{"compound": "lithium indium telluride (LiInTe2)", "space_group": "Pna21", "method": "r²SCAN+rVV10", "density [g/cm³]": 4.78, "signed distance to the hull of all other phases (positive above) [meV/atom]": -28, "cohesive energy E_c [eV/atom]": 3.06, "experimental value": "LiInTe2 (tetragonal, I-42d): density 4.87 g/cm³"}
{"compound": "Be2Al2O5", "space_group": "C2/c", "method": "r2SCAN", "formation energy [eV/atom]": -3.07}
{"compound": "Ga2GeS", "space_group": "I-42d", "method": "r²SCAN+rVV10", "density [g/cm³]": 4.65, "signed distance to the hull of all other phases (positive above) [meV/atom]": 14, "cohesive energy E_c [eV/atom]": 3.67}
{"compound": "CsAgI2", "space_group": "C2/c", "method": "r2SCAN", "atomic volume [Å^3/atom]": 45.6}
{"compound": "Mn4(SeO3)3(TeO3)", "space_group": "Pm", "method": "r²SCAN+U", "bulk modulus K [GPa]": 86}
{"compound": "Ni3Fe2TeO9", "space_group": "P3c1", "method": "r²SCAN+U", "net spin moment [μB/atom]": 0.13}
{"compound": "Li2Cu4AuAsCl", "space_group": "P4/nmm", "method": "r2SCAN", "formation energy [eV/atom]": -0.60}
{"compound": "AuGaSiO5", "space_group": "Aem2", "method": "r2SCAN", "net spin moment [μB/atom]": 0.00}
{"compound": "Ti2Mn2FeAl", "space_group": "Cmcm", "system": "(011) surface", "method": "r2SCAN", "surface energy [J/m2]": 2.14}
{"compound": "fluorite-type strontium fluoride", "method": "r²SCAN+rVV10", "formation energy [eV/atom]": -4.28, "experimental value": "formation enthalpy -4.201 eV/atom (298 K)"}
{"compound": "Ba2Mn2ZnAs2Te2", "space_group": "P-4m2", "method": "HSE06", "calculated E_g (direct) [eV]": 1.26, "calculated band gap with SOC [eV]": 1.16}
{"compound": "Y2Sc2ZrP3", "space_group": "I4mm", "method": "r²SCAN+rVV10", "atomic volume [Å^3/atom]": 20.4}
{"compound": "Nb7V2O9", "space_group": "P4/mmm", "method": "r2SCAN", "atomic volume [Å^3/atom]": 12.1}
{"compound": "LaAuSb2", "space_group": "P4/nmm", "method": "r²SCAN+rVV10", "calculated band gap E_g [eV]": 0.00, "experimental value": "band gap 0 eV (a metal, no gap)"}
{"compound": "GaSn3Sb(1 0 0) surface", "space_group": "C2/m", "method": "r²SCAN+rVV10", "surface energy [J/m2]": 0.73}
{"compound": "VBi3", "space_group": "Pnma", "system": "double counting: fixed, bands: r2scan, kelvin: 600", "method": "r²SCAN+DMFT at 600 K with a fixed double counting, paramagnetic", "paramagnetic DMFT band gap [eV]": 0.0, "DMFT mass renormalization": 1.33, "γ per formula unit (DMFT) [mJ/(mol K²)]": 7.5, "largest long-lived local moment along one axis in paramagnetic DMFT [μ_B]": 0.45, "largest unscreened (instantaneous) local moment along one axis within DMFT [μ_B]": 1.96}
{"compound": "face-centered cubic magnesium", "method": "r2SCAN", "atomic volume [Å^3/atom]": 22.7, "experimental value": "Mg (P63/mmc): volume 23.79 Å³/atom (diffraction)"}
{"compound": "BaLaTaO5", "space_group": "P21/c", "method": "r2SCAN", "density [g/cm³]": 7.30, "cohesive energy E_c [eV/atom]": 6.97}
{"compound": "ZrZnBi", "space_group": "P4/nmm", "system": "nonmagnetic calculation", "method": "r²SCAN+rVV10", "formation energy [eV/atom]": -0.12}
{"compound": "LaGaTe3", "space_group": "Pnma", "method": "r²SCAN+rVV10", "formation energy [eV/atom]": -1.05}
{"compound": "Mn2TaV3Sb2Te4", "space_group": "P-3m1", "method": "r²SCAN+rVV10", "net spin moment [μB/atom]": 0.49}
{"compound": "ZrNi4Ag", "space_group": "F-43m", "method": "the RPA on the volume (on r²SCAN's orbitals)", "RPA equilibrium volume [Å^3/atom]": 13.16}
{"compound": "MgMnIr", "space_group": "P4/nmm", "method": "r2SCAN", "modulus of rigidity (G) [GPa]": 62, "elastic modulus [GPa]": 153}
{"compound": "Hf2W4Co6Si", "space_group": "R-3m", "method": "r2SCAN", "net spin moment [μB/atom]": 0.00}